First-principles data

hybrid DFT (HSE06) gives orthorhombic NbWPtCu in Pmm2, No. 25 a density of states N(E) averaged over approximately E_F ± 0.2 eV of 0.516 states/eV per atom and an average Fermi velocity of 5.110 10⁵ m/s. DFT (r2SCAN) gives rhombohedral Mg₂HfGeO₆ in R3, No. 146 (+3.6% uniaxial strain parallel to [0001]) a computed minimum vertical band gap of 4.664 eV. SG4 gives LiTaRuSi in F-43m a direction-averaged hole mass m_h (harmonic mean) of 0.610 m0, a shear modulus (VRH average) of 100.2 GPa, an E_Hill of 258.2 GPa, an elastic stiffness coefficient c11 of 284.3 GPa and an elastic stiffness coefficient c12 of 163.1 GPa. DFT (PBEsol) predicts that orthorhombic silica (SiO₂) in P2₁2₁2₁, No. 19 ((010) in-plane biaxial strain of +2%) has a direction-averaged hole mass m_h (harmonic mean) of 1.667 m0, a ΔE vs. the undeformed cell of 0.723 meV/atom and a mean in-plane stress (negative in compression) of 0.771 GPa. DFT (r2SCAN) gives monoclinic AuSb in P2₁/m, No. 11 (remark: doubtful: it includes the strain energy of another functional's geometry) a formation enthalpy of 0.02 eV atom⁻¹. rev-vdW-DF2 gives trigonal Mo₂SSe₃ in P3m1, No. 156 a shear modulus (VRH average) of 36.76 GPa, an E_Hill of 89.15 GPa, an elastic stiffness coefficient c11 of 187.6 GPa, an elastic stiffness coefficient c12 of 44.73 GPa and an elastic stiffness coefficient c13 of 12.01 GPa. PBEsol+DMFT gives Ni2Ag2In5Bi in P3m1 (-1.5% biaxial strain in the (0001) plane) a maximum PM-phase persistent d-shell moment of 0.068 Bohr magnetons, a largest equal-time local magnetic moment of any d shell of 0.951 Bohr magnetons and an effective mass enhancement of 1.128. rVV10 predicts that triclinic C₁₀H₇F₂NO₃S in P-1, No. 2 has a volume per atom of 10.9 A^3/atom. PET-OMat-S (machine-learned potential) predicts that MnB4 in Immm (+1.5% biaxial strain in the (001) plane) has a volume per atom of 7.5 A^3/atom. As measured, unstrained MnB4 (C2/m) has a volume of 7.33 Å³/atom (diffraction). DFT (PBEsol) gives orthorhombic Pb₂Si₂CGe₃ in Cmm2, No. 35 a formation enthalpy of 0.44 eV atom⁻¹. DFT (LDA) gives monoclinic Gd₄SnPTe₂ in P2/m, No. 10 a magnetization M of 3.47 μ_B/atom. r2SCAN+D3(BJ) gives trigonal In₅SbS₉ in P31m, No. 157 a D_calc of 4.740 g cm⁻³, an average nearest-neighbour interatomic distance of 2.536 angstrom, an a-axis lattice constant of 6.629 angstrom, a length of lattice vector c of 9.062 angstrom and a S-site bond distance averaged over the first neighbor shell of 2.691 angstrom. PET-OMat-S (machine-learned potential) predicts that monoclinic Ti₂IrAl₅ in C2/m, No. 12 has a volume per atom of 15.6 A^3/atom. DFT (r2SCAN) gives orthorhombic V₂MoSi in Ama2, No. 40 a density of states N(E) averaged over approximately E_F ± 0.2 eV of 0.701 states/eV per atom. rVV10 predicts that tetragonal UCu₂Si₂ in I4/mmm, No. 139 has a density of states N(E) averaged over approximately E_F ± 0.4 eV of 1.042 states/eV per atom and a maximum spin magnetic moment on a single atom of 2.100 Bohr magnetons. Measurements on UCu2Si2 (I4/mmm) find an ordered moment of 2 μB (for U, neutron powder diffraction). PET-OMat-S (machine-learned potential) gives rhombohedral NaIn₂TiCl₆ in R-3, No. 148 a lowest zone-centre optic mode frequency (negative when imaginary) of 29.22 cm^-1.